DFT results

Within r²SCAN, Pt2GeSi in Pmn21 is found to have an average volume per atom of 15.7 Å³ per atom. Sn2HfS2Se4 in P3m1 was studied in vdW-DF3-opt2, where its average volume per atom equals 24.8 Å³ per atom. W2Mo4Co3Ru in Amm2 was studied in SevenNet-l3i5 (machine-learned potential), where its average volume per atom equals 14.3 Å³ per atom. Within N12, anatase-type zirconia in I41/amd is found to have an average volume per atom of 14.0 Å³ per atom. Measurements on ZrO2 (P21/c) find a volume of 11.88 Å³/atom (diffraction). Pt3Pd in I4/mmm (+3% isotropic strain within the (001) plane) was studied in rMS-RPBEl, where its average volume per atom equals 15.1 Å³ per atom. BeHgZn2Te4 in P-4m2 was studied in GGA-PBEsol, where its average volume per atom equals 27.9 Å³ per atom. NaCuHgSnSSe3 in P1 was studied in LDA, where its average volume per atom equals 25.1 Å³ per atom. Within vdW-DF3-opt1, Cu3PS4 in P-43m is found to have an average volume per atom of 17.0 Å³ per atom. Experimentally, Cu3PS4 (Pmn21) has a volume of 17.52 Å³/atom (diffraction). Within r²SCAN, chalcopyrite ZnGeSb2 in I-42d is found to have an average volume per atom of 28.5 Å³ per atom. Within GGA-PBEsol, Ba2ZrSnO6 in Fm-3m is found to have an average volume per atom of 14.3 Å³ per atom. Within r²SCAN, Ta2Nb5 in I4/mmm is found to have an average volume per atom of 18.0 Å³ per atom. Cs2PbClI5 in I4mm was studied in HSE, where its average volume per atom equals 46.7 Å³ per atom. Within r2SCAN+D3(BJ), Bi2Te2S in C2/m is found to have an average volume per atom of 31.8 Å³ per atom. In the lab, Bi2Te2S (R-3m) shows a volume of 32.29 Å³/atom (diffraction). Within vdW-DF-C09, In2S in Cmcm (-4.5% biaxial strain in the (001) plane) is found to have an average volume per atom of 22.7 Å³ per atom. Within GGA-PBEsol, AlZr6Sn in P-6m2 is found to have an average volume per atom of 21.0 Å³ per atom. C2FNO in P-1 was studied in r2SCAN+D3(BJ)-ATM, where its average volume per atom equals 14.8 Å³ per atom. scheelite-type calcium molybdate in I41/a (+2% strain applied along the [001] axis) was studied in GGA-PBEsol, where its average volume per atom equals 12.9 Å³ per atom. In experiments on unstrained CaMoO4 (I41/a), the volume is 12.98 Å³/atom (diffraction). MgHfIr2 in Fm-3m was studied in SOGGA, where its average volume per atom equals 15.6 Å³ per atom. Within LDA, bismuth oxyselenide in I4/mmm (under 7.5 GPa) is found to have an average volume per atom of 16.5 Å³ per atom. In experiments on Bi2O2Se (I4/mmm) at ambient pressure, the volume is 18.49 Å³/atom (diffraction). Au2CdSnTe4 in I-42m was studied in GGA-PBEsol, where its average volume per atom equals 32.5 Å³ per atom. Ag2Ga2SeSTe2 in C2 (-0.5% biaxial strain in the (001) plane) was studied in GGA-PBEsol, where its average volume per atom equals 25.7 Å³ per atom. Within GGA-PBEsol, WNi3Cu2 in P4/mmm is found to have an average volume per atom of 11.6 Å³ per atom. Within GGA-PBEsol, ScAgNiSn in F-43m is found to have an average volume per atom of 16.8 Å³ per atom. Within r2SCAN+D3(BJ)-ATM, carbon dioxide in Pnma (under 3 GPa) is found to have an average volume per atom of 11.8 Å³ per atom. Measurements on CO2 (Pa-3) at ambient pressure find a volume of 14.82 Å³/atom (150 K, diffraction).